formula	symmetry	system	observed	method	remark	result
Ta4CoNi	Cmme	1 + 1 superlattice	-	DFT-r2SCAN	-	energy of formation -0.2 eV per atom
LaCo2BC	I4mm	-	-	SevenNet-l3i5 (machine-learned potential)	-	energy of formation -0.4 eV per atom
barium gold phosphide (BaAuP)	#119	-	-	DFT-HSE06	-	density of states within about 0.4 eV of the Fermi level 0.163 states/eV per atom
cobalt hafnium germanide (Co2HfGe2)	#139	-	-	DFT-r2SCAN	-	volume 14 Å³ per atom
CrHfCN	#51	(2+2) SL	-	DFT-HSE06	-	computed band gap 0.0 eV
AlB2-type LuB2	-	-	-	DFT-HSE06	-	density of states within about 0.4 eV of the Fermi level 0.218 states/eV per atom; shear modulus (Hill average) 186.7 GPa; Young's modulus (Hill average) 417.8 GPa; elastic constant C11 451.7 GPa; elastic constant C12 51.36 GPa; elastic constant C13 66.46 GPa
magnesium cobalt zinc silicide (MgCo2Zn3Si2)	#156	-	-	DFT-PBEsol	-	density of states within about 0.4 eV of the Fermi level 0.317 states/eV per atom
barium strontium tin oxide (Ba3Sr3Sn2O2)	#166	(1+1) SL	-	MACE-MPA-0 (machine-learned potential)	-	shear modulus (Hill average) 30.92 GPa; Young's modulus (Hill average) 75.49 GPa; Poisson's ratio (Hill average) 0.221; longitudinal speed of sound in a polycrystal 4.086 km/s; transverse speed of sound in a polycrystal 2.446 km/s; elastic Debye temperature 258.3 K
wurtzite GaAs	P63mc	-	GaAs (F-43m): volume = 22.59 Å³/atom (diffraction)	DFT-r2SCAN	-	volume 23 Å³ per atom
magnesium gold boride (MgAuB4)	#191	(1+1) SL	-	DFT-PBEsol	-	volume 10 Å³ per atom
lead tin sulfide (Pb5SnS6)	#123	-	-	DFT (LDA)	-	volume 24 Å³ per atom
Cu6TiIn	Pmm2	1 + 1 superlattice	-	AM05	-	density of states within about 0.4 eV of the Fermi level 0.523 states/eV per atom
barium strontium cadmium antimonide (BaSrCd2Sb4)	#99	(1+1) SL	-	LC-ωPBE	doubtful: the cell may not be fully relaxed	volume 30 Å³ per atom
HfNb2	Cmcm	-	-	DFT-r2SCAN	-	computed band gap 0.0 eV
silver indium gallium oxide (Ag2InGaO4)	#13	(2+2) SL	-	r2SCAN+D4	doubtful: it includes the strain energy of another functional's geometry	energy of formation -1.4 eV per atom
lithium tantalum niobium oxide (Li2TaNbO4)	#164	(2+2) SL	-	DFT-r2SCAN	-	energy of formation -2.6 eV per atom
tantalum niobium silicide (TaNb2Si2)	#127	-	-	DFT-r2SCAN	-	volume 16 Å³ per atom
cerium tin oxide (CeSnO4)	#166	(1+1) SL	-	DFT-HSE06	-	volume 12 Å³ per atom
AgAuIn4	P4/mbm	2 + 2 superlattice	-	PET-MAD-S 1.6 (machine-learned potential)	-	energy of formation -0.1 eV per atom
intermetallic LiPdCu6	#129	(2+2) SL	-	MACE-MPA-0 (machine-learned potential)	-	energy of formation -0.1 eV per atom
silver gallium selenide (AgGaSe2)	#115	-	-	DFT-r2SCAN	-	shear modulus (Hill average) 18.13 GPa; Young's modulus (Hill average) 49.26 GPa; elastic constant C11 92.40 GPa; elastic constant C12 27.80 GPa; elastic constant C13 49.36 GPa; elastic constant C33 85.65 GPa
cesium bismuth telluride (CsBiTe2)	#160	-	-	DD-RSH-CAM	-	computed band gap 1.5 eV
intermetallic Ti3Sn	#223	-	-	r2SCAN+rVV10	-	energy of formation -0.3 eV per atom
V5Ru	Cmmm	-	-	DFT-r2SCAN	-	volume 13 Å³ per atom